Within HSE03, the Hg_{In} defect in HfPdIn [P31m, #157] (1 out of 9) is found to have an electronic density of states near the Fermi level (within about 0.4 eV) of 0.360 states/eV per atom. The (010) facet of Rb2ZrCl4Br2 [C2/m, #12] (14.5-Å-thick slab) was studied in PBEsol, where its calculated Eg (direct) equals 3.185 eV. Experimentally, bulk Rb2ZrCl4Br2 (alloy, Fm-3m) has an optical gap of 3.78 eV (optical band gap). Within r²SCAN+D3(BJ), the (111) facet of L12 TaRh3 (17.8-Å-thick slab) is found to have a vacuum work function of 4.95 eV. The neutral V_{Pt} defect (site 3 of 5) in TaFePt14 [P4/mmm, #123] (32-atom host supercell) was studied in HSE06 (remark: doubtful), where its total magnetization of the cell equals 15.98 μB. Within r2SCAN, IrCo6Ni5 [Cmmm, #65] is found to have an electronic density of states near the Fermi level (within about 0.4 eV) of 0.856 states/eV per atom, a spin polarization near the Fermi level of -63.12 % and a maximum atom-resolved spin moment of 2.020 μB. Within HISS, a sheet of CaSn2S5 [Pmmn] (3 layers) is found to have an ionization potential of 7.44 eV. The (010) facet of HgSbTeI [Cm, #8] (10.6-Å-thick slab) was studied in rVV10, where its calculated Eg (direct) equals 0.792 eV. Within LDA, Ni3AlTe4 [I-42m, #121] is found to have an electronic density of states near the Fermi level (within about 0.4 eV) of 0.838 states/eV per atom.